Simulation summary

formula & space group & system & theory & remark & result & lab value \\
\hline
Mg2Zn2CdO5 & Cm & - & LDA & - & enthalpy of mixing ΔH$_{mix}$ from the Cm end members Mg$_{2}$Zn$_{3}$O$_{5}$ and Mg$_{2}$Cd$_{3}$O$_{5}$ 6.566 meV per atom & - \\
In$_{4}$Al$_{3}$GaS$_{4}$Se$_{4}$ & No. 6 & - & r2SCAN+D4 & - & directional harmonic mean hole mass ⟨1/m$_{h}$*⟩⁻¹ 0.392 m_0 & - \\
W$_{2}$MoN$_{3}$ & No. 38 & Mo$_{\mathrm{W}}^{0}$ (site 2 of 2), 30-atom supercell & LAK & - & electronic density of states near the Fermi level (within about 0.4 eV) 0.532 states/eV per atom & - \\
Na$_{3}$CuO$_{2}$ & No. 167 & - & PBEsol+U & - & V/N 14 Å³ per atom & - \\
Pb$_{3}$SnI$_{8}$ & No. 10 & - & PBE+D3(BJ) & - & incompressibility 13 GPa & - \\
Ga$_{4}$Al$_{2}$N$_{5}$P & No. 156 & - & GGA-PBE & - & electronic density of states near the Fermi level (within about 0.4 eV) 0.049 states/eV per atom & - \\
ordered PbS$_{0.5}$Se$_{0.5}$ & No. 160 & - & HSE06@PBE & - & calculated bandgap 0.5 eV & PbS0.5Se0.5 (alloy, Fm-3m): band gap = 0.33 eV (300 K) \\
SiGeS4O12 & P-1 & - & GGA-PBE & - & formation enthalpy -1.4 eV per atom & - \\
HfZrGe$_{2}$O$_{8}$ & No. 82 & - & GGA-PBE & - & unit cell dimension a 4.912 Å; unit-cell edge length c 10.65 Å & - \\
ordered In$_{0.5}$Ga$_{0.5}$Se & No. 160 & - & PBEsol+D3(BJ) & doubtful: the gap is so narrow that the bands may be inverted & average electron effective mass 0.06 m_0 & - \\
GaP & - & film with its surfaces parallel to the (110) planes, approximately 10 Å thick & rev-vdW-DF2 & - & ionisation energy 5.5 eV & - \\
half-Heusler YPtBi (110) surface & - & 7.2 Å thick layer & GGA-PBEsol & - & electron work function 3.8 eV & - \\
In$_{2}$AlGa$_{3}$N$_{6}$ & No. 8 & - & HSE06@PBE & - & calculated bandgap 2.1 eV & - \\
TiSi (100) surface & No. 65 & 5.5 Å thick layer & vdW-DF-cx & - & electronic density of states near the Fermi level (within about 0.2 eV) 0.893 states/eV per atom & - \\
HfTaSe$_{4}$ & - & free-standing 2D crystal & GGA-PBE & - & unit cell dimension a 3.620 Å; lattice constant b 6.287 Å; vertical distance between the top and bottom atoms 3.263 Å & - \\
VAsO5 & Pmn21 & Mo substituting for As, 1 in 4 & PBE+D3(BJ) & - & unit cell dimension a 3.579 Å; lattice constant b 4.361 Å; unit-cell edge length c 11.50 Å; mean dopant–neighbour distance over the 5 closest atoms 1.910 Å; change in average atomic volume -2.422 % & - \\
PtGe$_{2}$ & No. 58 & Pt$_{\mathrm{i}}^{0}$, 24-atom supercell & vdW-DF-cx & - & electronic density of states near the Fermi level (within about 0.4 eV) 0.308 states/eV per atom & - \\
Hf$_{2}$Ta$_{3}$NbC$_{6}$ & No. 10 & Pb$_{\mathrm{Ta}}$ (site 1 of 2), 1 out of 6 & r²SCAN & - & unit cell dimension a 5.577 Å; lattice constant b 3.233 Å; unit-cell edge length c 7.947 Å; mean dopant–neighbour distance over the 6 closest atoms 2.398 Å; change in average atomic volume 3.489 % & - \\
TiSiO$_{4}$ & No. 65 & Cl$_{\mathrm{O}}$ (next to 1 Si and 2 Ti), 1 out of 16 & GGA-PBEsol & - & unit cell dimension a 6.510 Å; lattice constant b 6.285 Å; unit-cell edge length c 2.800 Å; mean dopant–neighbour distance over the 3 closest atoms 2.228 Å; change in average atomic volume 4.747 % & - \\
GeSb$_{2}$S$_{2}$Te$_{2}$ & No. 160 & free-standing 2D crystal, 1L & rev-vdW-DF2 & doubtful & ionisation energy 5.3 eV & - \\
Co & No. 225 & - & GGA-PBE & - & electronic density of states near the Fermi level (within about 0.4 eV) 1.095 states/eV per atom; spin polarization near the Fermi level -71.94 %; maximum local spin moment 1.741 μB & Co (cubic close-packed (fcc), nanocrystalline, Fm-3m): ordered moment = 1.8 μB (film, 21.6 nm, for Co, 300 K, SQUID magnetometry) \\
Ga3AlO6 & Cm & - & GGA-PBE & - & unit cell dimension a 12.30 Å; lattice constant b 3.037 Å; unit-cell edge length c 5.834 Å & - \\
2H-AlN & - & - & r²SCAN & doubtful: it includes the strain energy of another functional's geometry & formation enthalpy -1.7 eV per atom & formation enthalpy = -318 kJ/mol, or -1.65 eV/atom (298 K, Kubaschewski thermochemical tables) \\
alpha-Ga (010) surface & - & 11.6 Å thick layer & PBE+D3(BJ) & doubtful: it includes the strain energy of another functional's geometry & surface energy per unit area 1.1 J/m2 & Ga (Cmce): mean surface energy = 0.77 J/m² (293 K) \\